DFT results

r2SCAN+SOC gives orthorhombic TiHfWC3 [Imm2, No. 44] a mean atomic volume of 10.9 Å³ per atom. GGA-PBEsol predicts that orthorhombic PdPtSn2 [Pmn2_1, No. 31] has a mean atomic volume of 19.1 Å³ per atom. r²SCAN gives orthorhombic Sc2PdCuAl4 [Amm2, No. 38] a mean atomic volume of 16.7 Å³ per atom. HSEsol predicts that Ag2Sn [P-1] has a mean atomic volume of 19.2 Å³ per atom. LDA predicts that monoclinic Bi2S2ICl [Pm, No. 6] has a mean atomic volume of 29.1 Å³ per atom. GGA-PBEsol predicts that tetragonal InGa2P3 [I-4m2, No. 119] (biaxially strained by -3% in the (001) plane) has a mean atomic volume of 21.0 Å³ per atom. PET-MAD-S 1.6 (machine-learned potential) predicts that orthorhombic Al4N3P [Pmm2, No. 25] has a mean atomic volume of 12.4 Å³ per atom. mBEEF predicts that L12 NbZn3 [Pm-3m, No. 221] has a mean atomic volume of 14.6 Å³ per atom. Experimentally, NbZn3 (Pm-3m) has a volume of 15.22 Å³/atom (diffraction). r2SCAN+rVV10 predicts that rhombohedral C [R-3m, No. 166] (uniaxial [0001] strain of +1.2%) has a mean atomic volume of 9.0 Å³ per atom. In experiments on unstrained C (Fd-3m), the volume is 5.67 Å³/atom (303 K, diffraction). optB86b-vdW gives WMo2STe5 [Cm] a mean atomic volume of 24.5 Å³ per atom. rVV10+SOC gives trigonal RaMgPH [P3m1, No. 156] (biaxially strained by -1% in the (0001) plane) a mean atomic volume of 22.8 Å³ per atom. OFR2 gives rhombohedral Sr2CuAl [R3m, No. 160] a mean atomic volume of 33.4 Å³ per atom. SG4 predicts that TiMoN [P4/nmm] has a mean atomic volume of 11.6 Å³ per atom. PET-OMat-S (machine-learned potential) gives monoclinic MoTiCN [P2/m, No. 10] a mean atomic volume of 10.0 Å³ per atom. GGA-PBEsol gives ε-Co3N (biaxially strained by -0.75% in the (11-20) plane) a mean atomic volume of 9.2 Å³ per atom. GGA-PBEsol predicts that Mn2B2Si [Cmmm] has a mean atomic volume of 8.3 Å³ per atom. SOGGA11-X predicts that Rb3KI4 [Cmmm] has a mean atomic volume of 48.5 Å³ per atom. rVV10 gives trigonal WCr2O8 [P-3m1, No. 164] a mean atomic volume of 14.0 Å³ per atom. GGA-PBEsol predicts that trigonal Sc3YAl2N6 [P-3m1, No. 164] has a mean atomic volume of 10.7 Å³ per atom. SevenNet-0 (machine-learned potential) predicts that rhombohedral ZnPb3Te4 [R3m, No. 160] (remark: doubtful: it relaxed to a cell whose proportions differ from the given one's by over 8%) has a mean atomic volume of 41.5 Å³ per atom. optB86b-vdW predicts that tetragonal YNiInSi2 [I-4m2, No. 119] has a mean atomic volume of 17.6 Å³ per atom. rVV10 predicts that monoclinic Zr2TiS3H3I3 [Cm, No. 8] has a mean atomic volume of 19.4 Å³ per atom. HSE06+D3(BJ) predicts that Hf2TiSe6 [R-3] has a mean atomic volume of 22.4 Å³ per atom. GGA-PBEsol gives GePb8C [R3m] a mean atomic volume of 34.2 Å³ per atom. HSE06 gives MnGaSi [I4/mmm] a mean atomic volume of 13.1 Å³ per atom. r²SCAN predicts that hexagonal BaCaPH [P6_3mc, No. 186] has a mean atomic volume of 26.9 Å³ per atom. SevenNet-l3i5 (machine-learned potential) predicts that monoclinic CsVS2 [C2/c, No. 15] (uniaxial [010] strain of -3%) has a mean atomic volume of 31.6 Å³ per atom. r2SCAN+rVV10 gives monoclinic ZnAlSiN3 [P2_1, No. 4] a mean atomic volume of 10.3 Å³ per atom. LDA predicts that rhombohedral Ni3S2 [R32, No. 155] has a mean atomic volume of 12.5 Å³ per atom. When it is measured, the volume is 13.50 Å³/atom (diffraction). LDA predicts that alpha-Li3BN2 (under an applied pressure of 5 GPa) has a mean atomic volume of 8.3 Å³ per atom. As measured, Li3BN2 (P42/mnm) at ambient pressure has a volume of 9.45 Å³/atom (diffraction). vdW-DF2 predicts that hexagonal MoWS4 [P-6m2, No. 187] has a mean atomic volume of 20.1 Å³ per atom. PBEsol+D3(BJ) gives orthorhombic Na2AgCl3 [Immm, No. 71] (biaxially strained by -1% in the (001) plane) a mean atomic volume of 20.0 Å³ per atom.